{"compound": "Au2 Nb3", "space_group": "I4/mmm", "system": "+3% [001] uniaxial strain", "method": "PET-OMAD-S (machine-learned potential)", "elastic strain energy [meV atom⁻¹]": 8.083, "applied uniaxial stress (σ > 0 for tension) [GPa]": 4.810}
{"compound": "Ag1 Al1 Hf1 Pd1", "space_group": "P-42m", "method": "optB86b-vdW", "computed VBM–CBM gap [eV]": 0.00}
{"compound": "alpha-NiMoO4", "space_group": "C2/m", "system": "+2.4% (001) biaxial strain", "method": "PBEsol", "hole eff. mass (directional harmonic avg.) [m_0]": 1.330, "maximum local spin moment [μB]": 1.530, "elastic strain energy [meV atom⁻¹]": 8.998, "⟨σ∥⟩ (tension positive) [GPa]": 4.873, "lab value": "unstrained NiMoO4 (C2/m): ordered moment 1.45 μB (for Ni, 1.5 K, neutron powder diffraction)"}
{"compound": "Mo1 Se2", "space_group": "C2/m", "method": "HSE06", "remark": "doubtful: it includes the strain energy of another functional's geometry", "E_form [eV atom⁻¹]": -0.62, "lab value": "Mo1 Se2 (P63/mmc): formation enthalpy -234.4 kJ/mol (298 K, fluorine combustion calorimetry)"}
{"compound": "Br4 Ga1 Hg1", "space_group": "P-1", "method": "r²SCAN+D3(BJ)", "hole eff. mass (directional harmonic avg.) [m_0]": 1.234}
{"compound": "C5H4N2O3Se2", "space_group": "P-1", "method": "TASK", "computed minimum vertical band gap [eV]": 2.831}
{"compound": "Mg3 O6 W1", "space_group": "R3", "method": "LDA+U", "computed minimum vertical band gap [eV]": 3.418}
{"compound": "K1 La1 O2", "space_group": "P63/mmc", "method": "r2SCAN", "ρ_calc [g/cm³]": 4.678, "mean NN distance [Å]": 2.561, "a-axis length [Å]": 3.703, "cell length c [Å]": 12.56, "⟨dNN⟩ (La site, 6-fold coordination) [Å]": 2.454, "lab value": "K1 La1 O2 (α-NaFeO2 type, R-3m): density 4.72 g/cm³ (X-ray density)"}
{"compound": "Cu2ZnSi2", "space_group": "C2/m", "system": "+1% biaxial strain in the (001) plane", "method": "r2SCAN", "remark": "doubtful", "elastic strain energy [meV atom⁻¹]": 1.493}
{"compound": "TaTe2", "space_group": "Pa-3", "method": "optB88-vdW", "density of states N(E) averaged over approximately EF ± 0.4 eV [states/eV per atom]": 1.278, "relative energy (octahedral 1T polymorph taken as zero) [meV atom⁻¹]": 365.4}
{"compound": "Co2Ag3Cu2", "space_group": "C2/m", "method": "MACE-MPA-0 (machine-learned potential)", "E_form [eV atom⁻¹]": 0.29}
{"compound": "MgWO4", "space_group": "I41/a", "method": "PBEsol", "mean atomic volume [Å3/atom]": 10.8, "lab value": "MgWO4 (P2/c): volume 11.00 Å³/atom (diffraction)"}
{"compound": "CaBeNH", "space_group": "P3m1", "method": "r2SCAN", "mean atomic volume [Å3/atom]": 10.2}
{"compound": "MnCo4Ga3", "space_group": "Pmmm", "system": "+2.4% biaxial strain in the (100) plane, other dimensions held", "method": "PBEsol", "magnetic moment [μ_B/atom]": 0.58}
{"compound": "Ba1 Cd2 Cs2 S4", "space_group": "C2/m", "method": "TASK", "remark": "doubtful", "hole eff. mass (directional harmonic avg.) [m_0]": 1.625}
{"compound": "Ba1 Ca1 Cu4 O6", "space_group": "P21/m", "method": "PBEsol+D3(BJ)", "remark": "doubtful: it includes the strain energy of another functional's geometry", "E_form [eV atom⁻¹]": -1.34}
{"compound": "As2 Cd1 Cs4", "space_group": "R-3m", "method": "PBEsol", "mean atomic volume [Å3/atom]": 46.1}
{"compound": "Hf1 Se4 Ti1", "space_group": "C2", "method": "optB88-vdW", "remark": "doubtful: it includes the strain energy of another functional's geometry", "energy relative to the ordered C2/m structure [meV atom⁻¹]": -0.817}
{"compound": "Re8 V1", "space_group": "I4/mmm", "method": "PET-OMAD-S (machine-learned potential)", "remark": "without LO-TO splitting", "maximum zone-center phonon frequency (no LO-TO splitting) [cm^-1]": 244}
{"compound": "Al1 Au1 Cu2", "space_group": "P4/mmm", "system": "keeping the PdCu2Al lattice", "method": "LDA", "density of states N(E) averaged over approximately EF ± 0.2 eV [states/eV per atom]": 0.290, "avg. Fermi velocity vF [10⁵ m/s]": 10.43}
{"compound": "HfPd2In", "space_group": "P4/mmm", "system": "+0.8% biaxial strain in the (001) plane", "method": "r2SCAN", "out-of-plane strain normal to (001) [%]": -0.917}
{"compound": "tetragonal BaTiO3", "system": "+1.2% [110] uniaxial strain", "method": "CHGNet 0.3.0 (machine-learned potential)", "mean atomic volume [Å3/atom]": 13.5, "lab value": "unstrained BaTiO3 (P4mm): volume 12.86 Å³/atom (diffraction)"}
{"compound": "Mg4Pt3Zn", "space_group": "P4/mmm", "method": "AM05", "computed VBM–CBM gap [eV]": 0.00}
{"compound": "tetragonal HgO", "method": "rev-vdW-DF2", "remark": "doubtful", "mean NN distance [Å]": 2.440, "a-axis length [Å]": 3.451, "cell length c [Å]": 4.919, "⟨dNN⟩ (Hg site, 3-fold coordination) [Å]": 2.440}